Computed values

compound, space group, case, functional, result, measured
AuP, Imma, -, GGA-PBEsol, unit-cell edge length a 3.248 Å; c-axis length 5.538 Å; ρ_calc 9.385 g/cm^3; average nearest-neighbor distance ⟨dNN⟩ 2.264 Å, -
half-Heusler TiCoAs, -, at 8 GPa, r²SCAN, unit-cell edge length a 5.492 Å; ρ_calc 7.287 g/cm^3; average nearest-neighbor distance ⟨dNN⟩ 2.378 Å; minimum first-shell distance around Co 2.378 Å; longest Co–neighbour distance in the first coordination sphere 2.378 Å; volume strain εV -4.034 %, -
rhombohedral KLaTe2, R-3m, -, GGA-PBEsol, unit-cell edge length a 4.644 Å; c-axis length 24.20 Å; ρ_calc 4.775 g/cm^3; average nearest-neighbor distance ⟨dNN⟩ 3.283 Å; mean La–neighbor distance (6 nearest neighbors) 3.206 Å, "a = 4.66, c = 24.41 Å"
GeSi4C, Cm, -, r²SCAN, unit-cell edge length a 12.06 Å; unit-cell parameter b 3.580 Å; c-axis length 5.144 Å; ρ_calc 3.250 g/cm^3; average nearest-neighbor distance ⟨dNN⟩ 2.088 Å; conventional-cell β 115.0 °, -
Hf2Si, I4/mcm, -1% uniaxial strain along [110], r²SCAN, unit-cell edge length a 6.535 Å; c-axis length 5.179 Å; ρ_calc 11.56 g/cm^3; average nearest-neighbor distance ⟨dNN⟩ 2.720 Å; minimum first-shell distance around Si 2.589 Å; longest Si–neighbour distance in the first coordination sphere 2.794 Å, "unstrained Hf2Si (tetragonal, I4/mcm): a = 6.48, c = 5.21 Å, density 11.7 g/cm³ (calculated from lattice constants)"
ScIn2AlN4, R3m, -, GGA-PBEsol, unit-cell edge length a 3.159 Å; c-axis length 30.88 Å; ρ_calc 6.675 g/cm^3; average nearest-neighbor distance ⟨dNN⟩ 2.208 Å, -
trigonal SrZnBiH, P3m1, -, HSE, unit-cell edge length a 4.539 Å; c-axis length 5.084 Å; ρ_calc 6.643 g/cm^3; average nearest-neighbor distance ⟨dNN⟩ 2.197 Å; mean Bi–neighbor distance (3 nearest neighbors) 2.733 Å, -
rhombohedral cesium hydrosulfide, R3m, -, r²SCAN, unit-cell edge length a 5.530 Å; c-axis length 10.57 Å; ρ_calc 2.952 g/cm^3; average nearest-neighbor distance ⟨dNN⟩ 1.970 Å; mean Cs–neighbor distance (3 nearest neighbors) 3.222 Å, -
Fr2Cs3RbH6, Cm, -, r²SCAN, unit-cell edge length a 23.36 Å; unit-cell parameter b 4.494 Å; c-axis length 7.800 Å; ρ_calc 4.028 g/cm^3; average nearest-neighbor distance ⟨dNN⟩ 3.135 Å; conventional-cell β 109.4 °, -
monoclinic MgBe2SeS2, Cc, +2.4% uniaxial strain along [001], HSE, unit-cell edge length a 6.333 Å; unit-cell parameter b 11.12 Å; c-axis length 6.493 Å; ρ_calc 2.856 g/cm^3; average nearest-neighbor distance ⟨dNN⟩ 2.180 Å; minimum first-shell distance around Mg 2.417 Å, -
hexagonal SrPdIn, P-6m2, -, r²SCAN, unit-cell edge length a 4.638 Å; c-axis length 4.421 Å; ρ_calc 6.228 g/cm^3; average nearest-neighbor distance ⟨dNN⟩ 2.943 Å, -
tetragonal HfTiZnIn, P4mm, -1.2% biaxial strain in the (001) plane, r²SCAN, unit-cell edge length a 2.953 Å; c-axis length 8.315 Å; ρ_calc 9.313 g/cm^3; average nearest-neighbor distance ⟨dNN⟩ 2.829 Å; minimum first-shell distance around Ti 2.747 Å; longest Ti–neighbour distance in the first coordination sphere 3.028 Å, -
monoclinic Al2Se5, C2/m, -, r2SCAN+D3(BJ), unit-cell edge length a 12.76 Å; unit-cell parameter b 3.774 Å; c-axis length 9.012 Å; ρ_calc 4.274 g/cm^3; average nearest-neighbor distance ⟨dNN⟩ 2.411 Å; conventional-cell β 126.5 °, -
rhombohedral ordered PbS0.8Te0.2, R-3m, -, r²SCAN, unit-cell edge length a 4.304 Å; c-axis length 52.64 Å; ρ_calc 7.621 g/cm^3; average nearest-neighbor distance ⟨dNN⟩ 3.020 Å, -
orthorhombic Mg3SSe2, Immm, at 2.5 GPa, r²SCAN, unit-cell edge length a 3.756 Å; unit-cell parameter b 5.321 Å; c-axis length 11.28 Å; ρ_calc 3.872 g/cm^3; average nearest-neighbor distance ⟨dNN⟩ 2.627 Å; minimum first-shell distance around S 2.591 Å, -
vanadium dioxide(R), -, at 2.5 GPa, r²SCAN, unit-cell edge length a 4.524 Å; c-axis length 2.822 Å; ρ_calc 4.768 g/cm^3; average nearest-neighbor distance ⟨dNN⟩ 1.906 Å, "VO2 (rutile, P42/mnm) at ambient pressure: a = 4.54 Å (X-ray diffraction); VO2 (tetragonal, P42/mnm) at ambient pressure: density 4.65 g/cm³ (theoretical density)"